Calculated properties

Al8NiSc2 in #123
functional: r²SCAN
atomic volume: 16 A^3/atom

BiGeTe3 in #162
functional: r2SCAN+D4
atomic volume: 34 A^3/atom

Au2LaCa3 in #11
functional: r²SCAN
atomic volume: 29 A^3/atom

Bi3Ga4As in #215
functional: r2SCAN+rVV10
atomic volume: 29 A^3/atom

Ni8SiP2 in #71
functional: r²SCAN
atomic volume: 11 A^3/atom

MoSi2-type Al2Os
functional: r²SCAN
atomic volume: 14 A^3/atom

CuAu-ordered AlGaAs2 in #115
functional: r²SCAN
atomic volume: 23 A^3/atom

Ni2Sc3Si3 in #63
functional: r²SCAN
atomic volume: 16 A^3/atom
measured: volume = 15.80 Å³/atom (diffraction)

NiMoP in #189
functional: r²SCAN
atomic volume: 12 A^3/atom
measured: volume = 12.24 Å³/atom (diffraction)

Mo5As4 in #87
functional: r²SCAN
atomic volume: 17 A^3/atom

Au3Pd7 in #12
functional: r²SCAN
atomic volume: 16 A^3/atom

PrRu2Ge2 in I4/mmm
functional: r²SCAN
atomic volume: 18 A^3/atom

Zn4MgSe5 in #82
functional: r²SCAN
atomic volume: 23 A^3/atom

Y5Pu3Se8 in R-3m
functional: r²SCAN
atomic volume: 25 A^3/atom

GaTa4Si in #124
functional: r²SCAN
atomic volume: 16 A^3/atom

CuNbTe2 in P63mc
functional: r²SCAN
atomic volume: 23 A^3/atom